Computed values

With r²SCANh, we obtain for PbBrF [P4/nmm] a C33 of 33.3 GPa, a C44 of 20.2 GPa and a C66 of 29.9 GPa.

Calculations on GdIr2 [Fd-3m] with PBE+D3 yield a cell length a of 7.531 angstrom. As measured, it has a = 7.55 Å (C15 Cu2Mg type).

With RPBE, we obtain for Cu3Au-type ScPt3 a heat of formation of -1.02 eV/atom. Measurements on ScPt3 (Pm-3m) find a formation enthalpy of -380 kJ/mol.

Calculations on hexagonal CeCo3B2 [P6/mmm] with revPBE+D3 yield a net spin moment of 0.00 μB/atom.

With BEEF-vdW, we obtain for C15 NbCr2 [Fd-3m] a heat of formation of -0.01 eV/atom. In the lab, NbCr2 (Fd-3m) shows a formation enthalpy of -5 kcal/mol (298 K).

Calculations on rutile SnO2 with RPBE yield an orientation-averaged shear modulus G of 81.7 GPa, a polycrystalline Young's modulus E of 209 GPa, an effective isotropic Poisson ratio of 0.278, a C11 of 194 GPa, a C12 of 121 GPa and a C13 of 117 GPa. As measured, it has a shear modulus of 101.7 GPa, a Young's modulus of 233 GPa, a Poisson's ratio of 0.291 (polycrystal, 293 K), a C11 of 262 GPa (single crystal, ultrasonic pulse superposition), a C12 of 177.2 GPa (cassiterite (rutile structure), 298 K) and a C13 of 155.5 GPa (cassiterite (rutile structure), 298 K).

With DFT-r2SCAN, we obtain for rock-salt HfN [Fm-3m] an orientation-averaged shear modulus G of 167 GPa, a polycrystalline Young's modulus E of 422 GPa, an effective isotropic Poisson ratio of 0.259, a C11 of 628 GPa, a C12 of 124 GPa and a C13 of 124 GPa. In the lab, HfN (Fm-3m) shows a shear modulus of 202 GPa (cubic), a Young's modulus of 464 GPa (NaCl type), a Poisson's ratio of 0.25 (cubic), a C11 of 679 GPa (rock salt) and a C12 of 119 GPa (295 K, neutron scattering).

Calculations on wurtzite CdSe [P63mc] with OFR2 yield a cell length a of 4.302 angstrom and a lattice parameter c of 7.018 angstrom. Experiment gives it a = 4.3, c = 7.02 Å (hexagonal, single crystal).

With r²SCANh, we obtain for rock-salt LiBr [Fm-3m] a C33 of 47.4 GPa, a C44 of 21.3 GPa and a C66 of 21.3 GPa. Measurements on LiBr (Fm-3m) find a C44 of 19.1 GPa (rock salt, single crystal).

With vdW-DF-cx, we obtain for orthorhombic YTe3 [Cmcm] a heat of formation of -0.97 eV/atom.

With vdW-DF3-opt2, we obtain for 3R-AgInO2 a cell volume per atom of 14.9 Å^3/atom. As measured, it has a volume of 14.63 Å³/atom (diffraction).

With PBE0, we obtain for HfPtSn [F-43m] a cell length a of 6.338 angstrom. As measured, HfPtSn (F-43m) has a = 6.31 Å (diffraction).

With HSE06+D3, we obtain for rock-salt SrO a theoretical bandgap energy of 4.79 eV. Experimentally, it has a band gap of 5.7 eV.

Calculations on B1 BaSe with HSE06+D3 yield a heat of formation of -2.39 eV/atom. As measured, it has a formation enthalpy of -89 kcal/mol (298.15 K).

With MS2, we obtain for CsCl-type ErAu a cell length a of 3.510 angstrom. Measurements on it find a = 3.535 Å (diffraction).

Calculations on monoclinic NbS2Cl2 [C2/m] with MS2 yield a cell length a of 6.313 angstrom, a length of lattice vector b of 11.117 angstrom, a lattice parameter c of 7.292 angstrom and an angle between the a and c axes of 110.51 °. Experiment gives it a = 6.278, b = 11.091, c = 6.693 Å (crystal structure determination, on the paper's own axes).